DFT results

At the DFT-LDA level, 3R-NbS2 (R3m) (+3% uniaxial strain along [11-20]) (remark: doubtful: the average over energy may be far from the value at the Fermi level itself, and can even change the other way) shows a mean density of states in a window of roughly ±0.2 eV centred on E_F of 0.893 states/eV per atom.

At the RPA@r2SCAN level, orthorhombic ordered Hf2In0.5Al0.5 (No. 65) shows an enthalpy of formation of -0.2 eV per atom.

At the r²SCAN level, monoclinic ordered PbZn1.5Hg0.5Te3 (No. 12) shows a mean density of states in a window of roughly ±0.4 eV centred on E_F of 0.251 states/eV per atom.

According to mBEEF, tetragonal ordered Ta4CoAl0.5Ga0.5 (No. 89) (-1% biaxial strain in the (001) plane) has a mean density of states in a window of roughly ±0.4 eV centred on E_F of 0.787 states/eV per atom.

At the MS1 level, trigonal hafnium niobium sulfide HfNbS4 (No. 164) (+2.4% uniaxial strain along [1-100]) shows a theoretical E_gap of 0.0 eV.

At the GGA-PBEsol level, rhombohedral zinc rhodium hydride ZnRhH6 (No. 148) shows an enthalpy of formation of 0.2 eV per atom.

At the r2SCAN+rVV10 level, monoclinic PdSe3Si (No. 12) (-1% uniaxial strain along [100]) shows an average electron effective mass of 0.38 m0.

According to SevenNet-0 (machine-learned potential), monoclinic GeHfO4 (No. 7) (remark: without LO-TO splitting) has a top zone-centre optical mode of 748 1/cm.

At the r2SCANh level, SiGe (Pnnm) shows a theoretical E_gap of 1.1 eV. Measurements on Si0.5Ge0.5 (alloy, amorphous) find an optical gap of 1.43 eV (film, hydrogenated a-Si,Ge:H, about 50 at.% Ge, magnetron sputtered, Tauc plot).

According to HSE, trigonal Cl6NaSbSr (No. 149) (on the lattice of NaCaSbCl6) (remark: doubtful) has an average electron effective mass of 1.50 m0.

At the vdW-DF-C09 level, orthorhombic Ge3SSe2 (No. 38) (-0.8% biaxial strain in the (001) plane) shows a mean density of states in a window of roughly ±0.2 eV centred on E_F of 0.079 states/eV per atom.

According to HSE, Nb7Ru (Im-3m) (+1.5% uniaxial strain along [001]) has a mean density of states in a window of roughly ±0.2 eV centred on E_F of 0.928 states/eV per atom, an energy relative to the unstrained structure of 1.934 meV atom⁻¹ and a σ (uniaxial, tension positive) of 2.866 GPa.

At the HSE level, Ba3PbO4 (Amm2) shows a cell volume per atom of 21 A^3/atom.

According to r²SCAN, rhombohedral Fe6NO (No. 148) has a crystal density of 6.938 g/cm³, an average distance from each atom to its closest neighbor of 1.961 angstrom, a unit-cell parameter a of 4.764 angstrom, a c-axis length of 13.34 angstrom and a mean distance d_avg of the 2 nearest atoms from the Fe site of 1.984 angstrom.

At the DFT-LDA level, CoAg2AuIn2 (P3m1) shows a mean density of states in a window of roughly ±0.2 eV centred on E_F of 0.745 states/eV per atom, a DOS spin polarization near E_F of -59.66 % and a largest local magnetic moment (spin contribution) of 1.152 Bohr magnetons.

At the DFT-LDA level, double perovskite Ba2CdO6Re shows a magnetization M of 0.0 μ_B/atom. In experiments on Ba2CdO6Re (I4/m), the saturation moment per atom is 0.021 μB (polycrystal, 2 K, magnetometry at 7 T).